Compound & Space group & Case & Theory & Remark & Result & experiment \\
\hline
AsCuZn & P6$_{3}$mc, #186 & - & r²SCAN & - & V/N 17.8 Å³/atom & - \\
InLaS$_{3}$ & Cmc2$_{1}$, #36 & - & r²SCAN+D3(BJ) & - & V/N 28.2 Å³/atom & - \\
AlCaIrTi & P4/nmm, #129 & - & LAK & doubtful: the average over energy may be far from the value at the Fermi level itself, and can even change the other way & density of electronic states g(E) within roughly 0.2 eV on either side of the Fermi level 0.157 states/eV per atom & - \\
CrN$_{2}$W$_{2}$Zr & P4mm, #99 & - & r²SCAN & - & crystal density 12.43 g/cm³; mean nearest-neighbor separation 2.133 Å; unit-cell edge length a 3.072 Å; c 7.634 Å; mean distance between the zirconium site and the 5 closest atoms 2.225 Å & - \\
CsNbTe$_{4}$Tl$_{2}$ & I$\bar{4}$2m, #121 & - & GGA-PBEsol & - & conduction-band effective mass 0.82 m0 & - \\
CO2 & C2/c & at 1.5 GPa & r²SCAN+D3(BJ) & - & conduction-band effective mass 0.68 m0 & - \\
Ga$_{2}$La$_{3}$Li$_{2}$ & C2/m, #12 & - & HSE06 & - & density of electronic states g(E) within roughly 0.2 eV on either side of the Fermi level 0.794 states/eV per atom & - \\
Mn₃FeCoGe₃ & P6₃22, no. 182 & - & GGA-PBEsol & - & V/N 12.6 Å³/atom & - \\
Ca$_{2}$PtRh$_{3}$ & R$\bar{3}$m, #166 & - & GGA-PBEsol & - & lowest zone-center optical phonon frequency (negative if imaginary) 91.51 cm^-1 & - \\
ordered AlP$_{0.5}$Sb$_{0.5}$ & I$\bar{4}$2d, #122 & -0.8% strain applied along the [100] axis & MS1 & doubtful & conduction-band effective mass 0.38 m0 & - \\
O$_{4}$PbSr$_{3}$ & Pm$\bar{3}$m, #221 & in the unit cell of Sr$_{3}$CaO$_{4}$ & HSE03 & - & calculated minimum direct band gap 1.908 eV & - \\
C$_{18}$H$_{12}$F$_{4}$ & P$\bar{1}$, #2 & +1% strain applied along the [010] axis & HSE06+D3 & - & V/N 10.2 Å³/atom & unstrained C18H12F4 (P-1): volume = 10.41 Å³/atom (183 K, diffraction) \\
LuZnF5 & C2/c & - & HSE06+BSE & doubtful & binding energy of the first direct exciton 2.753 eV; photon energy of the first optically allowed exciton resonance 5.256 eV; refractive index at 589 nm including excitonic effects 1.512 & - \\
Cd$_{2}$Mg$_{3}$O$_{6}$Zn & P3m1, #156 & - & GGA-PBEsol & - & elastic tensor component C$_{33}$ 173.1 GPa; elastic tensor component C$_{44}$ 24.08 GPa; ν (Hill average) 0.383; longitudinal wave velocity of the polycrystalline aggregate 5.664 km/s; transverse acoustic velocity v$_{T}$ in polycrystalline form 2.471 km/s; θ$_{D}$ from elastic constants 350.9 K & - \\
Pd$_{4}$W & I4/m, #87 & - & GGA-PBEsol & - & density of electronic states g(E) within roughly 0.2 eV on either side of the Fermi level 0.738 states/eV per atom; polycrystalline shear modulus in the Voigt-Reuss-Hill approximation 96.32 GPa; modulus of elasticity (Hill average) 255.5 GPa; elastic tensor component C$_{11}$ 347.3 GPa; elastic tensor component C$_{12}$ 174.7 GPa; elastic tensor component C$_{13}$ 207.5 GPa & - \\
BrI$_{2}$Ti & Ama2, #40 & - & PBEsol+SOC & - & largest single-atom μ$_{orb}$ (magnitude) 0.025 Bohr magnetons & - \\